crystal, symmetry, system, functional, remark, result, experiment
Ni₄Mo₃W, P6̄m2, -, MACE-MPA-0 (machine-learned potential), -, volume 13 Å³ per atom, -
GaAsP₂, -, two-dimensional (2D) nanosheet, WC, doubtful, ionization potential 5.5 eV, -
copper indium telluride (CuInTe₂), C2/m, -, LAK, -, theoretical band gap 0.0 eV, CuInTe2 (I-42d): band gap = 1.06 eV
Ga₅CuS₈, P4̄2m, -, PBEsol, -, bulk modulus 49 GPa, -
SnGe, R-3m, -, AM05+SOC, -, density of states within about 0.2 eV of the Fermi level 0.184 states/eV per atom, -
NiFePd₂O₄, C2/m, -, HSE06, -, largest spin moment on one atom 1.341 μB, -
SiSn, P3̄m1, -, r2SCAN+rVV10, doubtful, mean Fermi velocity 4.602 10⁵ m/s, -
Si₆CGe₅, P3m1, +1.5% biaxial strain parallel to (0001), PBE, -, theoretical band gap 0.0 eV, -
In₂TeSe, Cm, -2.4% biaxial strain parallel to (001), PBE+D3(BJ), -, volume 31 Å³ per atom, -
FePd, P4/mmm, fixed NiFe cell, PBE, -, mean distance to the nearest neighbour 2.516 Å; mean distance from the Pd site to its 12 nearest neighbours 2.519 Å, -
NbTi3O8, Pmm2, +1.2% biaxial strain in the (010) plane, r2SCAN, -, lattice constant a 3.904 Å; lattice constant b 5.995 Å; lattice constant c 9.056 Å; density 2.856 g/cm³; mean distance to the nearest neighbour 1.875 Å; shortest distance from Ti to its first shell of neighbours 1.794 Å, -
Pd₃Pt₃Fe₂, P4mm, -, LDA, -, density of states within about 0.2 eV of the Fermi level 1.205 states/eV per atom; spin polarisation near the Fermi level -40.85 %; largest spin moment on one atom 3.225 μB, -
SnGeSe₂, -, "two-dimensional (2D) nanosheet, both in-plane lattice constants changed by +4.8%", PW91, -, mean electron mass 0.29 electron masses, -
ZnCdTe₂, P4̄m2, -1% [100] uniaxial strain, PBEsol, -, volume 31 Å³ per atom, -
Zr₂Hf₂C₃N, R3̄m, -, MS2, doubtful: it includes the strain energy of another functional's geometry, energy of formation -1.2 eV per atom, -
FeNi₃, Pmmn, -, PBE, -, density 8.677 g/cm³; mean distance to the nearest neighbour 2.488 Å; lattice constant a 4.059 Å; lattice constant b 5.025 Å; lattice constant c 4.352 Å; shortest distance from Ni to another atom 2.485 Å, -
VInSe₄, P2₁/c, NSP calculation, LDA, -, volume 21 Å³ per atom, -
BVCSi, R3m, on the lattice of BVCGe, PBE+D3(BJ), "doubtful: the average over energy may be far from the value at the Fermi level itself, and can even change the other way", density of states within about 0.2 eV of the Fermi level 0.573 states/eV per atom, -
tin (Sn), P6₃/mmc, -, PBE, -, density of states within about 0.2 eV of the Fermi level 0.043 states/eV per atom; shear modulus (Hill average) 21.33 GPa; Young's modulus (Hill average) 53.05 GPa; elastic constant C11 65.14 GPa; elastic constant C12 22.22 GPa; elastic constant C13 15.75 GPa, "Sn (I41/amd): shear modulus = 17.2 GPa; Sn (tetragonal, I41/amd): Young's modulus = 49.9 GPa"
Bi₂Pd, P31m, -, WC, -, density of states within about 0.2 eV of the Fermi level 0.425 states/eV per atom, -
cubic gallium nitride, -, "+3% equibiaxial strain in (110), other strain components zero", GW (G₀W₀@PBEsol), -, theoretical smallest direct gap 2.261 eV, unstrained GaN (F-43m): band gap = 3.28 eV
monoclinic barium bismuthate, C2/m, -1.2% biaxial strain parallel to (010), r2SCAN, -, lattice constant a 10.52 Å; lattice constant b 6.216 Å; lattice constant c 6.139 Å; density 7.994 g/cm³; mean distance to the nearest neighbour 2.246 Å; shortest distance from O to its first shell of neighbours 2.114 Å, "BaBiO3 (monoclinic distorted perovskite, C2/m): a = 6.182, b = 6.136, c = 8.663 Å (ceramic, 300 K, X-ray powder diffraction, on the paper's own axes); unstrained BaBiO3 (orthorhombic): density = 7.88 g/cm³"
GaYN₂, P4̄m2, -, PBE, -, volume 15 Å³ per atom, -
PdPtSi₂, P2₁/m, "-1.5% strain along [100], no Poisson relaxation", PBE, -, theoretical band gap 0.0 eV, -
W₄ZrN₅, I4/m, -, r2SCAN, doubtful, density of states within about 0.2 eV of the Fermi level 0.336 states/eV per atom, -
PdCoFeMn, Amm2, -1.5% biaxial strain parallel to (001), PBE, -, lattice constant a 4.117 Å; lattice constant b 5.901 Å; lattice constant c 8.576 Å; density 8.803 g/cm³; mean distance to the nearest neighbour 2.492 Å; shortest distance from Mn to its first shell of neighbours 2.491 Å, -
Nb₂AsP₃, Cm, -2.25% [001] uniaxial strain, PBE, -, "energy relative to the unstrained cell 6.445 meV/atom; uniaxial stress, positive in tension -5.441 GPa", -
Hf₄S₂Se₃Te₃, P3m1, -, optB88-vdW, -, theoretical band gap 0.0 eV, -
palladium ditelluride (PdTe₂), P3̄m1, fixed NiTe₂ cell, rev-vdW-DF2, -, lowest optical phonon at the zone centre (negative if imaginary) 94.92 cm⁻¹, -
ZnCdSe₂, P3m1, -1% [11̄00] uniaxial strain, Stillinger-Weber (force field), -, volume 25 Å³ per atom, -
HgZnSTe, R3m, at 2 GPa, PBE, -, volume 27 Å³ per atom, -
Cu₂SSe, P3m1, +1.5% [0001] uniaxial strain, PBE, -, lattice constant a 3.878 Å; lattice constant c 17.38 Å; density 5.239 g/cm³; mean distance to the nearest neighbour 2.315 Å; shortest distance from S to its first shell of neighbours 2.246 Å; longest distance from S to its first shell of neighbours 2.419 Å, -